First-principles data

crystal	symmetry	case	experiment	functional	volume [Å³ per atom]
CuHg₂BS₄	I-4	-	-	r²SCAN	19.3
SrAsH	R3m	-	-	BLYP	23.9
CoNi4Ir7	Cmmm	-	-	MACE-MPA-0 (machine-learned potential)	13.2
Hg₅ZnSeSTe₄	P3m1	superlattice period 2 + 2	-	Stillinger-Weber (force field)	30.2
BaSrMgZnSi₂	Pm	superlattice period 2 + 2	-	GGA-PBEsol	24.9
AlGa	Amm2	1 + 1 superlattice	-	GGA-PBEsol	17.4
SrCaAg₂AsP	P-3m1	superlattice period 2 + 2	-	r²SCAN	22.8
L12 TaCo3	Pm-3m	-	volume = 12.36 Å³/atom (diffraction)	r²SCAN	11.7
SrGeO3	Pm-3m	-	SrGeO3 (C2/c): volume = 15.91 Å³/atom (293 K, diffraction)	HISS	10.7
BaPd₂Ga	R-3m	-	-	r²SCAN	23.7
MgSnSe₂	P4/nmm	superlattice period 2 + 2	-	GGA-PBEsol	23.8
HfZrGe2	P21/m	4 + 4 superlattice	-	r²SCAN	18.5